Calculated properties

[rVV10] GeBi4Te7 (space group P-3m1), ε_[1-100] = -2.25%, uniaxial: a-axis lattice constant = 4.390 Å, c-axis lattice parameter = 24.46 Å, mass per unit volume = 7.226 g/cm^3, mean nearest-neighbour distance = 3.103 Å, distance from tellurium to the closest atom in its first coordination shell = 3.051 Å, maximum first-shell Te–neighbour separation r_max = 3.323 Å [observed: unstrained GeBi4Te7 (hexagonal, P-3m1): density 7.61 g/cm³; unstrained GeBi4Te7 (trigonal, P-3m1): a = 4.351 Å]
[RPBE] rh-In2O3: theoretical smallest direct gap = 1.333 eV [observed: In2O3 (cubic bixbyite, Ia-3): band gap 2.9 eV]
[DFT (PBE)] Ge2ZrTiO6 (space group R3m): average volume per atom = 14 Å³ per atom
[PET-MAD-S 1.6 (machine-learned potential)] Ge2HfSnO6 (space group I4mm), pressure: 6 GPa: average volume per atom = 13 Å³ per atom
[DFT (PBEsol)] In2BAlN4 (space group I-4), +2% (001) biaxial strain, out-of-plane dimension fixed: electron effective mass = 0.19 mₑ
[revPBE] CdPb5O6, atomically thin sheet, +1% in-plane uniaxial strain perpendicular to the shortest lattice vector, other dimensions fixed: IP = 4.2 eV
[DFT (PBEsol)] K2CoNiF6 (space group P4/mmm), -0.5% (001) biaxial strain (remark: doubtful: the run may have ended in a false, metastable or unconverged electronic or spin state): average volume per atom = 13 Å³ per atom
[vdW-DF-cx] B1 YSe: mean density of states in a window of roughly ±0.2 eV centred on EF = 0.494 states/eV per atom, Fermi-surface average of vF = 8.573 10⁵ m/s